DFT results

According to r2SCAN+D3(BJ), C7H5Br2NO2 in P-1 (ε_[001] = -1%, uniaxial) has a harmonic average of the effective mass of holes over crystal directions of 2.755 m₀.

At the mBJ level, ZnCd2Mg2Te5 in Imm2 shows a harmonic average of the effective mass of holes over crystal directions of 0.419 m₀ and a median optical excitation energy of 5.330 eV.

At the rVV10 level, C18H12N4 in P-1 (+3% biaxial strain in the (001) plane, other dimensions held) (remark: doubtful) shows a harmonic average of the effective mass of holes over crystal directions of 0.927 m₀.

According to DFT (PBEsol), AlGa2B2As5 in Cm (biaxial ε∥ = -0.5%, (010) plane) (remark: doubtful: the gap is so narrow that the bands may be inverted) has a harmonic average of the effective mass of holes over crystal directions of 0.324 m₀.

At the DFT (r2SCAN) level, Al4PAs3 in Amm2 (in the Ga4PAs3 lattice) shows a harmonic average of the effective mass of holes over crystal directions of 0.288 m₀.

At the DFT (LDA) level, ScAsO3 in R3m shows a harmonic average of the effective mass of holes over crystal directions of 1.754 m₀, a polycrystalline shear modulus in the Voigt-Reuss-Hill approximation of 33.11 GPa, a Hill Young's modulus EH of 89.31 GPa, a stiffness matrix element C11 of 196.7 GPa and a stiffness matrix element C12 of 117.5 GPa.

At the rev-vdW-DF2 level, rhombohedral MoS2 (+1.5% shear, axes [1-100] and [0001]) shows a harmonic average of the effective mass of holes over crystal directions of 0.751 m₀, a strain-induced change in total energy of 0.236 meV/atom and a stress in shear of 0.294 GPa. When unstrained MoS2 (2H, P63/mmc) is measured, the hole mass is 0.8 m_e (in the basal plane, 20 K, ARPES).

According to DFT (PBEsol), Cd8Mg2SeSTe8 in P1 (at 1.5 GPa) has a harmonic average of the effective mass of holes over crystal directions of 0.208 m₀.

According to DFT (r2SCAN), Sr3BaSeTe3 in Amm2 (biaxial ε∥ = -2%, (010) plane) has a harmonic average of the effective mass of holes over crystal directions of 0.436 m₀, a strain-induced change in total energy of 9.580 meV/atom and an avg. in-plane stress (+ = tension) of -2.115 GPa.

At the GLLB-SC level, BaPb2Te3 in P-3m1 (-1% biaxial strain in the (0001) plane) shows a harmonic average of the effective mass of holes over crystal directions of 0.333 m₀.

According to r2SCAN+D4, Zn2MgCa3N2P2 in Pm has a harmonic average of the effective mass of holes over crystal directions of 0.304 m₀.

At the MVS level, HgCdTl4Si2Se8 in P-42m shows a harmonic average of the effective mass of holes over crystal directions of 0.632 m₀ and a median optical excitation energy of 5.031 eV.